Calculated properties

[r²SCAN] hexagonal AlCu(112̄0) (No. 187), 13.8 Å film: mean density of states in a window of roughly ±0.2 eV centred on EF = 0.233 states/eV per atom
[PBE] cubic aluminium trifluoride: unit-cell parameter a = 3.640 Å
[LDA] rhombohedral SnPbGe₂(112̄0) (No. 160), 6.7 Å film: workfunction = 4.8 eV
[MACE-MPA-0 (machine-learned potential)] hexagonal actinium mononitride (No. 186), C substituting for N, 1 in 24: substitution energy = 3.2 eV
[HSE06] monoclinic AlB₅N₆ (No. 8), neutral O interstitial, 36-atom cell: theoretical widest gap in the density of states around EF = 3.461 eV, theoretical energy separation between the highest filled and lowest empty states = 3.461 eV
[r²SCAN+D3(BJ)] rhombohedral diantimony tritelluride (No. 166), neutral Te vacancy (6-fold site), 35-atom cell, Sb-rich: defect formation enthalpy ΔHf = 1.8 eV
[r²SCAN] tetragonal CsLiBr₂ (No. 129), neutral Br vacancy (6-fold site), 32-atom cell: net spin magnetisation per cell = 1 μ_B, highest spin magnetic moment among all atomic sites = 0.028 μ_B
[PBE] Ti2Pd3 (Cmcm), (001) surface, 9.3 Å film: mean nearest-neighbour distance = 2.596 Å, z_max − z_min of the slab's atomic positions = 6.891 Å, closest atom–atom distance = 2.573 Å
[PBE] trigonal GaAlNP (No. 156), neutral Ga vacancy (next to 1 N and 3 P), under -1% of biaxial strain in the (0001) plane (on the ordered crystal's own axes), 32-atom cell, from the pure elements (remark: doubtful: it includes the strain energy of another functional's geometry): defect formation enthalpy ΔHf = -1.2 eV
[PBE] orthorhombic TiFe₃Co₂(1 0 0) (No. 65), 8.0 Å film (remark: doubtful): mean nearest-neighbour distance = 2.456 Å, z_max − z_min of the slab's atomic positions = 6.338 Å, closest atom–atom distance = 2.417 Å
[PET-OMat-S (machine-learned potential)] BiSb₃Te₆, neutral Te-on-Sb antisite (site 1 of 3) in a sheet, 20-atom cell, from the pure elements: defect formation enthalpy ΔHf = 0.9 eV
[HSE06@PBE] orthorhombic tridymite (SiO2) (C2221), (110) surface, 13.2 Å film: theoretical electronic band gap = 3.5 eV; vs expt.: bulk SiO2 (phase not stated): band gap 9.0 eV (300 K)
[PBE] LaCuSbO (P4/nmm), (100) surface, 8.2 Å film: surface energy = 0.6 J m-2
[PBEsol] monoclinic Y₃LuO₃S₃ (No. 6): crystal density = 5.356 g cm⁻³, mean nearest-neighbour distance = 2.357 Å, unit-cell parameter a = 6.348 Å, unit-cell parameter b = 3.726 Å, lattice parameter c = 7.706 Å, angle β between the conventional lattice vectors a and c = 94.73 degrees
[PBE] trigonal SnGe(112̄0) (No. 156), 8.6 Å film, hydrogen-capped: ionization energy = 4.5 eV
[PBE+D3(BJ)] hexagonal gallium monotelluride: atomic volume = 30 Å^3/atom; vs expt.: GaTe (C2/m): volume 29.94 Å³/atom (diffraction)
[HSE06@PBE] orthorhombic zirconium(IV) selenide(1 0 0) (No. 29), 6.7 Å film: ionization energy = 4.5 eV; vs expt.: ZrSe2 (P-3m1): ionisation energy 6.12 eV (single crystal, (001) face, photoemission)
[PBE] tetragonal CaNi₂P₂(1 0 0) (No. 139), 5.8 Å film (remark: doubtful: it includes the strain energy of another functional's geometry): surface energy = 1.2 J m-2
[PBE+D3(BJ)] hexagonal tungsten(IV) sulfide (No. 194), neutral W vacancy, under -1.5% of biaxial strain in the (0001) plane, 24-atom cell: mean radial shift ⟨Δr⟩ of the defect's first neighbours (negative if inward) = -0.019 Å, largest host-atom relaxation distance = 0.066 Å
[HSE06@PBE] C (Fd-3m), (110) surface, 5.0 Å film, hydrogen-capped: theoretical electronic band gap = 3.2 eV; vs expt.: C (diamond, Fd-3m): band gap 5.47 eV (undoped)
[LDA] Sr4AlGa3Si4H4 (P3m1) (remark: doubtful: the gap is so narrow that the bands may be inverted): effective mass of electrons = 0.27 mₑ
[revPBE] trigonal CdZnSeTe(112̄0) (No. 156), 6.4 Å film (remark: doubtful: it includes the strain energy of another functional's geometry): surface energy = 0.1 J m-2
[MACE-MPA-0 (machine-learned potential)] monoclinic TiSi₂O₆ (No. 5): atomic volume = 15 Å^3/atom
[LDA] hexagonal BaTiO3 (P63/mmc), Fe substituting for Ti (site 2 of 2), 1 in 6: theoretical widest gap in the density of states around EF = 0.639 eV, theoretical energy separation between the highest filled and lowest empty states = 0.000 eV; vs expt.: undoped BaTiO3 (P4mm): band gap 3.05 eV (approximate value)
[r²SCAN+rVV10] hexagonal boron nitride (No. 187), sheet, 5 layers: ionization energy = 6.0 eV
[PBEsol] rock-salt lead monoselenide: atomic volume = 28 Å^3/atom; vs expt.: volume 28.45 Å³/atom (120 K, diffraction)
[PET-MAD-S 1.6 (machine-learned potential)] Ga4Se3S, sheet (remark: doubtful: the cell and its end members may not have kept one structure): mixing energy relative to isostructural GaS and GaSe sheets = 4.539 meV per atom
[PBEsol] CoCuAl2 (Pmn21), (100) surface, 8.3 Å film: mean density of states in a window of roughly ±0.2 eV centred on EF = 0.401 states/eV per atom
[PBEsol] rhombohedral MgCdIn₃AlO₈ (No. 160): crystal density = 6.014 g cm⁻³, mean nearest-neighbour distance = 2.032 Å, unit-cell parameter a = 6.333 Å, lattice parameter c = 15.17 Å, mean bond length at the Mg site for 4-fold coordination = 2.066 Å, mean bond length at the Cd site for 4-fold coordination = 2.161 Å
[PET-OMAD-S (machine-learned potential)] bcc elemental lithium, neutral C interstitial, 54-atom cell, from the pure elements: defect formation enthalpy ΔHf = 1.7 eV
[PBE0@PBE] trigonal GaAl₂P₃(112̄0) (No. 156), 3.9 Å film: ionization energy = 6.7 eV
[LDA] cubic BaSrCd₂ (No. 225): formation enthalpy = -0.3 eV atom⁻¹